Computed values

Crystal  Symmetry  Theory  Remark  Energy of formation [eV/atom]  measured
tetragonal Pb<sub>2</sub>NbZrO<sub>6</sub>  No. 123  DFT (PBEsol)  -  -2.27  -
tetragonal Li<sub>2</sub>CrF<sub>6</sub>  No. 136  DFT (PBEsol)  -  -2.74  -
ZrSe2  P21/c  r2SCAN+D3(BJ)  -  -1.49  -
cubic platinum silicide (PtSi)  No. 221  DFT (r2SCAN)  -  -0.13  PtSi (Pnma): formation enthalpy -120 kJ/mol, or -0.62 eV/atom (298.15 K)
trigonal Zn<sub>6</sub>SeTe<sub>5</sub>  No. 164  PET-MAD-S 1.6 (machine-learned potential)  -  -0.29  -
trigonal gadolinium scandate (GdScO<sub>3</sub>)  No. 156  MACE-MPA-0+D3(BJ) (machine-learned potential)  -  -3.64  -
WSnSe2Te2  P3m1  DFT (PBEsol)  doubtful: it includes the strain energy of another functional's geometry  -0.09  -
monoclinic Ga<sub>8</sub>As<sub>5</sub>Sb<sub>3</sub>  No. 8  PBE+SOC  doubtful: it includes the strain energy of another functional's geometry  -0.25  -
Ba4SrMn5O15  P4/mmm  PBE+U  -  -2.40  -
tetragonal SrFeSnBi  No. 139  MACE-MPA-0 (machine-learned potential)  -  -0.10  -
RuNiGeSi  Pmn21  WC  doubtful: it includes the strain energy of another functional's geometry  -0.48  -
trigonal SnSi<sub>3</sub>O<sub>8</sub>  No. 156  RPBE  doubtful: it includes the strain energy of another functional's geometry  -2.20  -